Q: What does r2SCAN+rVV10 give for CsRuO3 [P63/mmc]?
A: The formation energy per atom is -1.32 eV atom⁻¹.

Q: What does r2SCAN give for ZrCu2Zn [Fm-3m]?
A: The ρ_calc is 8.06 g cm⁻³, the decomposition energy (negative if stable) is -19 meV per atom, the cohesive energy of the solid is 3.99 eV atom⁻¹ and the density of states at the Fermi level is 0.31 per eV per atom.

Task: estimate the r2SCAN result for KAsSe2 [No. 9].
Answer: ρ_calc 3.49 g cm⁻³, decomposition energy (negative if stable) 27 meV per atom and cohesive energy of the solid 2.89 eV atom⁻¹

Q: What does r2SCAN give for LuTaO4 [No. 4]?
A: The atomic volume is 11.6 Å³/atom.
In experiments on LuTaO4 (P2/c), the volume is 11.92 Å³/atom (diffraction).

Q: What does r2SCAN give for Na2MgH4 [No. 64]?
A: The atomic volume is 12.1 Å³/atom.

Q: What does r2SCAN give for FeCoBe4 [No. 216]?
A: The formation energy per atom is -0.23 eV atom⁻¹.

Task: estimate the PBEsol+DMFT at 600 K result for VSe [No. 194] (double counting: following, kelvin: 600).
Answer: spectral weight on magnetic ions normalised to the total at the poorer edge of the DMFT energy gap, assigned 0 if there is no gap or a broad band sets it 85 %

Q: What does r2SCAN give for Nb2RuB2 [P4/mbm]?
A: The G is 169 GPa and the elastic modulus (E) is 422 GPa.

Task: estimate the rev-vdW-DF2 result for TlOH [No. 4].
Answer: ρ_calc 7.22 g cm⁻³ and decomposition energy (negative if stable) 3 meV per atom
In experiments on TlOH (phase not stated), the density is 7.44 g/cm³ (298 K).

Q: What does PBE give for Sc2BeB5 [R-3m]?
A: The bulk elastic modulus is 189 GPa.

Task: estimate the PBE result for CsCl-type HoMg.
Answer: formation energy per atom -0.07 eV atom⁻¹

Task: estimate the HSEsol result for Mg2ZnP2 [P3m1].
Answer: calculated bandgap 1.58 eV

Q: What does r2SCAN give for CuNiGaO4 [No. 74]?
A: The ρ_calc is 6.10 g cm⁻³, the decomposition energy (negative if stable) is 40 meV per atom, the cohesive energy of the solid is 4.57 eV atom⁻¹ and the density of states at the Fermi level is 0.25 per eV per atom.

Task: estimate the r2SCAN result for IrOF2 [C2/c].
Answer: ρ_calc 8.71 g cm⁻³, decomposition energy (negative if stable) 113 meV per atom, cohesive energy of the solid 4.17 eV atom⁻¹ and density of states at the Fermi level 0.48 per eV per atom

Q: What does r2SCAN+rVV10 give for CoS3 [Pnnm]?
A: The net spin moment is 0.00 μ_B/atom.

Q: What does PBE give for orthorhombic perovskite CaTiO3?
A: The net spin moment is 0.00 μ_B/atom.